DFT results

r2SCAN run on monoclinic Ag2AuSb4 in C2/m, no. 12, biaxial ε_∥ = -1%, (001) plane finished: volume = 25.0 Å³/atom
HSE06+D3 run on triclinic C26H18Se2 in P-1, no. 2, P = 2 GPa finished: volume = 9.4 Å³/atom; vs experiment: C26H18Se2 (P-1) at ambient pressure: volume 11.06 Å³/atom (292 K, diffraction)
r2SCAN run on orthorhombic BaSrHfS4 in Cmmm, no. 65, (001) plane strained biaxially by +1%, remaining dimensions unchanged finished: calculated smallest direct gap = 1.107 eV
PET-OMat-S (machine-learned potential) run on cubic Ta7Ir in Im-3m, no. 229 finished: volume = 17.6 Å³/atom